Computed values

DFT (PBE) gives CaHgMg2Se4 (R3m) a mean electron mass of 0.31 m_e. DFT (PBEsol) predicts that AuCuSn2 (P-3m1) (under biaxial strain of -1.5% in the (0001) plane) has a calculated band gap of 0.00 eV. PET-OMat-S (machine-learned potential) predicts that FeN2Ta (P-6m2) has an elastic constant C44 of 13.01 GPa and a Poisson's ratio (Hill average) of 0.372. rigid-ion Morse (force field) gives Ba3O9Ti2Zr (P4mm) (P = 20 GPa) a volume of 12.3 Å³/atom. PET-MAD-S 1.6+D3(BJ) (machine-learned potential) predicts that ε-gallium selenide has an elastic constant C44 of 9.10 GPa. In the lab, it shows a C44 of 9 GPa (295 K, ultrasound). GLLB-SC gives MgO4Pb3 (I4mm) a mean electron mass of 0.51 m_e. DFT (PBE) predicts that Cu5Sn3 (P-6m2) has a density of 8.041 g/cm³, a mean distance to the nearest neighbour of 2.616 Å, a lattice constant a of 4.360 Å, a lattice constant c of 8.454 Å and a mean distance from the Sn site to its first shell of neighbours of 2.857 Å. PET-OMAD-S (machine-learned potential) predicts that SiGe (Imm2) (remark: without LO-TO splitting) has a top optical phonon of 445 cm-1. Experiment gives Si0.5Ge0.5 (diamond-type random alloy, Fd-3m) a highest zone-centre phonon of 490 cm⁻¹ (film, 300 K, Raman scattering). vdW-DF-C09 gives Al2CNTi4 (P-3m1) a density of states within about 0.2 eV of the Fermi level of 0.459 states/eV per atom. MACE-MPA-0 (machine-learned potential) predicts that N2Na4OsS (P4/mmm) has an elastic constant C11 of 148.4 GPa, an elastic constant C12 of 57.92 GPa, an elastic constant C13 of 18.67 GPa, an elastic constant C33 of 56.24 GPa and an elastic constant C44 of -94.95 GPa. WC predicts that Nb2S2SeTe (P3m1) has a density of states within about 0.2 eV of the Fermi level of 1.022 states/eV per atom. PET-MAD-S 1.6+D3(BJ) (machine-learned potential) predicts that CsF6Na2Sc (I4/m) (remark: without LO-TO splitting) has a top optical phonon of 554 cm-1. DFT (PBE) predicts that LuScTa2O8 (P2) (-2.25% biaxial strain in the (001) plane, other dimensions held) has an energy relative to the unstrained cell of 15.05 meV/atom and a mean in-plane stress, positive in tension of -9.128 GPa. RPBE gives ZrOTe (I-4m2) (remark: doubtful: it includes the strain energy of another functional's geometry) an energy of formation of -1.02 eV/atom. rev-vdW-DF2 predicts that 1T-chromium ditelluride (P-3m1) has a density of states within about 0.2 eV of the Fermi level of 0.508 states/eV per atom, a mean Fermi velocity of 5.170 10⁵ m/s, a spin polarisation near the Fermi level of 48.85 % and a largest spin moment on one atom of 2.671 μB. DFT (PBE) gives CdPbSe2 (Cm) a density of states within about 0.2 eV of the Fermi level of 0.070 states/eV per atom.